{"compound": "BaHfSb2O8", "space_group": "C2/m, No. 12", "method": "HLE17", "theoretical lowest direct band-gap energy E_dir [eV]": 3.245}
{"compound": "CaBi2O4", "space_group": "R-3m", "system": "on the lattice of SrBi2O4", "method": "rVV10", "theoretical lowest direct band-gap energy E_dir [eV]": 2.525}
{"compound": "AuGeAs", "space_group": "R3m", "method": "hybrid DFT (HSE06)", "theoretical lowest direct band-gap energy E_dir [eV]": 1.972}
{"compound": "half-Heusler NbRhSn", "method": "GW (G₀W₀@HSE06)", "theoretical lowest direct band-gap energy E_dir [eV]": 1.541}
{"compound": "GaAl5PAs5", "space_group": "P3m1", "system": "+1.2% biaxial strain in the (0001) plane", "method": "DFT (PBEsol)", "theoretical lowest direct band-gap energy E_dir [eV]": 1.101}
{"compound": "KNaMg2Bi2", "space_group": "P4mm", "method": "DFT (PBEsol)", "theoretical lowest direct band-gap energy E_dir [eV]": 0.216}
{"compound": "SiO2", "space_group": "P6322", "method": "hybrid DFT (HSE06)", "theoretical lowest direct band-gap energy E_dir [eV]": 7.354, "experiment": "SiO2 (P42/mnm): optical gap = 8.75 eV (single crystal, 290 K, optical absorption threshold)"}
{"compound": "BaFI", "space_group": "P-6m2, No. 187", "method": "DFT (r2SCAN)", "theoretical lowest direct band-gap energy E_dir [eV]": 4.123}
{"compound": "orthorhombic ZnAs", "system": "under uniaxial strain of -0.8% in the [010] direction", "method": "DFT (LDA)", "theoretical lowest direct band-gap energy E_dir [eV]": 0.593}
{"compound": "Li2SiTe3", "space_group": "Cc", "method": "DD-r²SCANH+SOC", "theoretical lowest direct band-gap energy E_dir [eV]": 2.720}
{"compound": "InGaPSb", "space_group": "Pmm2, No. 25", "method": "HISS", "theoretical lowest direct band-gap energy E_dir [eV]": 0.955}
{"compound": "Sr3Lu2Ag2O5Se2", "space_group": "I4/mmm, No. 139", "system": "in the unit cell of Sr3Sc2Ag2O5Se2", "method": "hybrid DFT (HSE06)", "theoretical lowest direct band-gap energy E_dir [eV]": 2.351}